First-principles data

monoclinic Se2 Te2 Ti1 Zr1 (Pm, monoclinic), two-dimensional crystal, 1 layer / DFT (LDA) / cleaving energy: 0.35 J/m²
trigonal Ga1 N6 Sc3 Y2 (P3m1, trigonal), barium substitutional on yttrium (BaY) (site 2 of 2), 1 in 8 / PET-OMat-S+D3(BJ) (machine-learned potential) / substitutional energy: 6.26 eV
FeB-type TiSi (Pnma), (100) surface, 6.5 Å film / DFT-PBE / work function: 2.94 eV
monoclinic Al2 Ga4 N1 P5 (C2, monoclinic) / DFT-r2SCAN / hole conductivity effective mass (directional harmonic mean): 0.296 m₀ / largest normal-mode wavenumber at the simulation cell's Brillouin-zone center: 589.3 1/cm / enthalpy of mixing ΔH_mix from the I-4m2 end members Ga2AlN3 and Ga2AlP3: 81.78 meV atom⁻¹
zinc-blende ZnSe (F-43m), (110) surface, 17.9 Å film / rev-vdW-DF2 / electron affinity χ: 4.26 eV; vs measured: electron affinity 4.12 eV ((110) face, photoemission ionisation energy minus band gap)
monoclinic Cr1 Li2 O3 (C2/c, monoclinic) / DFT-PBE / largest local magnetic moment (spin contribution): 1.896 μB
P-AuBr, two-dimensional crystal, 3 layers / PBE0@PBE / E_vac − E_VBM: 6.15 eV
Pt2SSe2Te (Cm) / PET-MAD-S 1.6 (machine-learned potential) / lowest zone-centre optic mode frequency (negative when imaginary): 82.17 1/cm